First-principles data

crystal; symmetry; system; expt.; theory; remark; result
Ca5In; P4/mmm; Ag_In, site fraction 1/4; -; DFT-r2SCAN; doubtful: the k-mesh, or the interpolation on it, may be too coarse; "a-axis lattice constant 3.857 Å; c lattice constant 15.25 Å; doped-site bond distance d_avg, averaged over the 8 nearest neighbours 3.260 Å"
SrPtZn (11-20); P-6m2; 4.3 Å thick film; -; DFT-r2SCAN; -; workfunction 2.93 eV
NaFeH3; P6_3/mmc; Li_Fe, site fraction 1/6; -; MS-B86bl; doubtful: it includes the strain energy of another functional's geometry; energy of substitution -2.34 eV
Ni2Al5 (001); C2/c; 6.6 Å thick film; -; PET-OMat-S (machine-learned potential); -; specific surface energy 1.42 J m⁻²
Y2ScN3; P-3m1; -; -; DFT-PBEsol; -; B0 182 GPa
Ag7Cu3 (010); Amm2; 4.0 Å thick film; -; EAM (force field); -; specific surface energy 1.02 J m⁻²
Nb2Ni2GeSi; Pmc2_1; -; -; DFT-PBEsol; -; V/N 13.6 Å³/atom
NaLuRuH6; F-43m; neutral Lu vacancy, 36-atom cell, from the pure elements; -; MS-PBEl; -; defect formation energy 8.35 eV
δ-Al3Ni2; P-3m1; Pb substituting for Ni, 1 in 12; -; DFT-r2SCAN; -; D(E) averaged from about 0.4 eV below to about 0.4 eV above EF 0.212 states/eV per atom
FrLuS2; -; (11-20)-oriented film, ~8 Å thick, indexed on the ordered crystal's axes, outermost Fr replaced by Rb; -; SG4; -; ionisation energy 4.23 eV
ScFeSi; P4/nmm; (100) surface, 7.8 Å film; -; DFT-HSE06; doubtful: it includes the strain energy of another functional's geometry; specific surface energy 1.58 J m⁻²
RbIrPoO6; P312; -; -; DFT-PBEsol; -; "Hill-averaged shear modulus GH 18.76 GPa; polycrystalline Young's modulus (Hill) 49.32 GPa; elastic tensor component C11 119.6 GPa; elastic tensor component C12 70.66 GPa; elastic tensor component C13 17.87 GPa; elastic tensor component C33 38.30 GPa"
Cd2Zn3Se5 (100); I-4m2; 6.1 Å thick film; -; DFT (LDA); -; ionisation energy 5.66 eV
Rb4KH5; R-3m; -; -; DFT-r2SCAN; -; "a-axis lattice constant 4.194 Å; c lattice constant 51.47 Å"
TiMoCN; P-3m1; Nb_Ti (next to 6 N), site fraction 1/8; -; HISS+SOC; doubtful: the cells may be in different spin or electronic states, so their differences needn't come from the stated change; D(E) averaged from about 0.4 eV below to about 0.4 eV above EF 0.349 states/eV per atom
PdAu2Zn2; R-3m; -; -; MS0; doubtful: it includes the strain energy of another functional's geometry; formation energy -0.34 eV/atom
InAlSe2; Cc; neutral Ar interstitial, 32-atom cell; -; DFT-HSE06; -; "calculated maximum bandgap in the neighbourhood of the Fermi energy 0.806 eV; calculated gap between the highest occupied and lowest unoccupied levels 0.806 eV"
Rb2Ag4S3; C2/m; Pb substituting for Ag (8-fold site), 12.5% Pb; -; HSE12; -; "calculated maximum bandgap in the neighbourhood of the Fermi energy 0.805 eV; calculated gap between the highest occupied and lowest unoccupied levels 0.000 eV"
Co2Al3; R-3m; -; -; r2SCAN+rVV10; doubtful: it includes the strain energy of another functional's geometry; formation energy -0.15 eV/atom
PdTi2Ge2; P4/mbm; (100) surface, 9.6 Å film; -; r2SCAN-L; doubtful: it includes the strain energy of another functional's geometry; specific surface energy 1.66 J m⁻²
In2Ga3P2Sb3 (010); Cm; 4.2 Å thick film; -; r2SCAN+D3(BJ)-ATM; -; specific surface energy 0.53 J m⁻²
Mn2SnS4; Cmmm; N_S (5-fold site), site fraction 1/16; -; BLYP; doubtful: it includes the strain energy of another functional's geometry; energy of substitution 1.90 eV
Ca2Fe2Ge2N; C2/m; O substituting for N, 1 in 4; -; DFT-r2SCAN; -; "D(E) averaged from about 0.4 eV below to about 0.4 eV above EF 0.509 states/eV per atom; spin polarisation near the Fermi level -23.44 %; total spin moment per cell 22.68 Bohr magnetons; maximum local spin moment 2.765 Bohr magnetons"
SbP5; Cm; As substituting for P (site 2 of 5), 1 in 30; -; r2SCAN0; doubtful; "calculated maximum bandgap in the neighbourhood of the Fermi energy 0.533 eV; calculated gap between the highest occupied and lowest unoccupied levels 0.533 eV"
YInAl2N4; I-4; -; -; DFT-HSE06; -; "a-axis lattice constant 4.832 Å; c lattice constant 9.028 Å"
BaPtGa3; C2/c; Li_Ga (5-fold site), site fraction 1/18; -; MACE-MPA-0 (machine-learned potential); -; energy of substitution 0.70 eV
Li2HgBr4; I-4; -; -; DFT-HSE06; -; V/N 30.1 Å³/atom
Ti4CO5; P-1; V_O (q = 0) (site 1 of 3), calculated in a cell of 30 atoms; -; DFT-r2SCAN; -; "average outward displacement of the defect's nearest neighbors 0.117 Å; largest host-atom relaxation distance 0.128 Å"
Ti8AlC4; C2/m; -; -; TM; -; D(E) averaged from about 0.4 eV below to about 0.4 eV above EF 0.596 states/eV per atom
NaYO2; C2/c; Li_i (q = 0), calculated in a cell of 32 atoms; -; DFT-r2SCAN; -; largest host-atom relaxation distance 0.566 Å
LaIr2B2C (100); I4/mmm; 3.8 Å thick film; -; DFT-PBEsol; -; specific surface energy 2.28 J m⁻²
AgAlS2; P3m1; -; volume 18.14 Å³/atom (diffraction); DFT-HSE06; -; V/N 18.3 Å³/atom